1. kesterite Cu2ZnGeS4 (I-4): optB88-vdW volume 19.4 Å³/atom
2. BaFe4O7 (P63/m), +0.75% uniaxial strain along [1-100]: rigid-ion Morse (force field) (remark: not the ground state) volume 13.0 Å³/atom [expt.: unstrained BaFe4O7 (P63/m): volume = 13.27 Å³/atom (diffraction)]
3. NbWMo (Cmme), at 16 GPa: MACE-MPA-0 (machine-learned potential) volume 15.8 Å³/atom
4. Ba2CaNAs (P4/mmm): LDA volume 26.9 Å³/atom
5. B2 RhIn, +1% uniaxial strain along [111]: GGA-PBEsol volume 16.2 Å³/atom [expt.: unstrained RhIn (Pm-3m): volume = 16.32 Å³/atom (diffraction)]
6. A15 Nb3Pt (Pm-3n): MACE-MPA-0 (machine-learned potential) volume 17.5 Å³/atom [expt.: volume = 16.96 Å³/atom (diffraction)]
7. Ca3Ga4Si2 (C2/m): r²SCAN volume 21.9 Å³/atom
8. C15H10O2 (P-1), at 1 GPa: r2SCAN+D3(BJ)-ATM volume 8.8 Å³/atom [expt.: C15H10O2 (P-1) at ambient pressure: volume = 9.78 Å³/atom (296 K, diffraction)]
9. CoNi4Al5 (P3m1): r²SCAN (remark: doubtful) volume 12.5 Å³/atom
10. Mn5Fe4Rh (P4/mmm): optPBE-vdW volume 11.7 Å³/atom
11. YCo3 (R-3m), +0.8% uniaxial strain along [0001]: GGA-PBEsol volume 13.9 Å³/atom [expt.: unstrained YCo3 (R-3m): volume = 14.77 Å³/atom (diffraction)]
12. RuFeP4 (P2/m), +2% biaxial strain in the (001) plane: GGA-PBEsol volume 13.8 Å³/atom
13. MoSiC2 (R3m): SevenNet-0 (machine-learned potential) volume 11.5 Å³/atom
14. Fe5GaAl2 (I4/mmm): PET-OMat-S (machine-learned potential) volume 11.8 Å³/atom
15. Rb3PoF (Pm-3m): r²SCAN volume 34.9 Å³/atom
16. Zr3MoC4 (R-3m): GGA-PBEsol volume 12.0 Å³/atom
17. ordered Hf0.25Zr0.75S2 (P-4m2): GGA-PBEsol volume 19.9 Å³/atom
18. PdCoPt4 (Pmmm): GGA-PBEsol volume 14.3 Å³/atom
19. K2NiF4-type Ba2SnO4: LDA volume 15.9 Å³/atom [expt.: volume = 16.17 Å³/atom (diffraction)]
20. L12 UAl3, +2.25% uniaxial strain along [001]: r²SCAN (remark: not the ground state) volume 20.0 Å³/atom [expt.: unstrained UAl3 (Pm-3m): volume = 19.23 Å³/atom (diffraction)]
21. CdHg3STe3 (Pmm2): GGA-PBEsol volume 31.9 Å³/atom
22. TaTiCo6 (I4mm): rSCAN volume 11.9 Å³/atom
23. BaAg2Pd (Cmcm): SG4 volume 23.8 Å³/atom
24. Ti3Ni4Ge2Si2 (Immm), +1% biaxial strain in the (001) plane: GGA-PBEsol volume 13.3 Å³/atom
25. Au3Sb (Pm-3m): MS-PBEl volume 18.9 Å³/atom
26. Sc3VCo4 (R-3m): r²SCAN (remark: doubtful) volume 14.6 Å³/atom
27. beta-W-type Nb3In: r²SCAN volume 18.7 Å³/atom [expt.: volume = 18.64 Å³/atom (diffraction)]
28. Y2Co2CIn2 (C2/m), at 5 GPa: GGA-PBEsol volume 17.2 Å³/atom
29. Fe2Pd3Ni3 (Pmmm): EAM (force field) volume 12.8 Å³/atom
30. tialite (Al2TiO5), +1.2% biaxial strain in the (001) plane: rigid-ion Morse (force field) (remark: doubtful: it relaxed to a cell whose proportions differ from the given one's by over 8%) volume 10.3 Å³/atom
31. Au4AgIn (Cmmm): r²SCAN volume 18.2 Å³/atom
32. In2Al2NSb3 (Pmm2): r²SCAN volume 26.1 Å³/atom